DFT results

At the PBE level, a sheet of WSnS4 shows a ⟨dNN⟩ of 2.454 Å, an out-of-plane distance between the outermost atoms of 3.140 Å, a unit-cell edge length a of 3.364 Å, a cell length b of 6.401 Å and a ⟨dNN⟩ (Sn site, 6-fold coordination) of 2.710 Å. At the PBEsol level, CuP2 (space group P2_1/c) (+2.4% strain along the [010] axis, no transverse cell relaxation) (remark: without LO-TO splitting) shows a maximum zone-center phonon frequency (no LO-TO splitting) of 476 cm-1. When CuP2 (monoclinic, P21/c) is measured, the highest zone-centre phonon is 496 cm⁻¹ (film, 300 K, Raman). According to PBE, InAlN2 (space group P3m1) (+3% uniaxial strain along [0001]) (remark: without LO-TO splitting) has a maximum zone-center phonon frequency (no LO-TO splitting) of 656 cm-1. At the r²SCAN level, Mg2Li (space group P6_3/mmc) (uniaxially strained by +2% along [0001]) (remark: doubtful) shows a density of electronic states g(E) within roughly 0.2 eV on either side of the Fermi level of 0.366 states/eV per atom. At the HSE06@PBE level, Cs5Sr2As3 (space group I4/mmm) (-0.75% biaxial strain in the (100) plane) shows a calculated direct gap Eg,dir of 0.726 eV. At the PBE level, SiO2 (space group P2_13) shows a static k value of 4.0. When SiO2 (amorphous, quartz glass) is measured, the static permittivity is 3.8. At the PBEsol level, TiHf3O8 (space group Amm2) (remark: doubtful) shows an electron effective mass m* of 1.41 m0. At the PBE level, KSc2CuO4 (space group C2/m) (at 4 GPa) shows a calculated Eg of 2.62 eV.